Calculated properties

In the lab, VRh (P4/mmm) shows a volume of 13.58 Å³/atom (diffraction). We ran r²SCAN+SOC on L10 VRh and found that its atomic volume is 13.4 Å3/atom.

When monoclinic HgCN<sub>2</sub> in #14 ((001) biaxial strain, ε = -0.5%) is calculated with HSE06, the onset energy of strong light absorption (abs. coeff. 10/μm) is 4.101 eV, the reflectivity at 589 nm is 13.92 %, the n(589 nm) is 2.190, the extinction coefficient at 589 nm is 0.000, the n(193 nm) is 2.119 and the extinction coefficient at 193 nm is 0.658.

When triclinic MnTiF<sub>6</sub> in #2 ((010) biaxial strain, ε = -3%) is calculated with BLYP (remark: doubtful), the electron band mass is 3.27 m₀.

We ran LDA on HgInGa4S8 in P-42m and found that its calculated energy band gap is 0.00 eV.

When baddeleyite-type TiO<sub>2</sub> in #14 (+2% axial strain in the [010] direction) is calculated with PET-OMat-S (machine-learned potential), the strain energy E<sub>s</sub> is 2.939 meV/atom and the uniaxial stress (+ tensile, − compressive) is 4.760 GPa.

When CaZrO3 (Pnma) is measured, the formation enthalpy is -1776 kJ/mol (powder, 298.15 K, hydrofluoric acid solution calorimetry). When orthorhombic CaZrO<sub>3</sub> is calculated with MACE-MPA-0 (machine-learned potential), the enthalpy of formation is -3.41 eV atom⁻¹.

In experiments on LaFeO3 (Pnma), the formation enthalpy is -1351 kJ/mol (compiled experimental thermochemistry). When LaFeO3 in P4mm is calculated with r²SCAN+rVV10, the enthalpy of formation is -2.84 eV atom⁻¹.

When BaCaPb in Pnma (at 4 GPa) is calculated with MGGAC, the calculated direct band gap is 0.623 eV.

We ran r²SCAN+rVV10 on tetragonal Co<sub>2</sub>Ag<sub>3</sub>Al<sub>3</sub> in #123 and found that its net magnetization is 0.26 μ_B/atom.

When monoclinic In<sub>2</sub>AlP<sub>2</sub>As in #8 is calculated with HSE06, the atomic volume is 24.5 Å3/atom.

When rhombohedral AgAl<sub>4</sub> in #166 (-1.2% axial strain in the [1-100] direction) is calculated with r2SCAN, the calculated energy band gap is 0.00 eV.

When monoclinic Zr<sub>4</sub>RuSi<sub>4</sub> in #12 (applied [010]–[001] shear of +1.2%) is calculated with PET-OMat-S (machine-learned potential), the strain energy E<sub>s</sub> is 1.045 meV/atom and the τ is 1.587 GPa.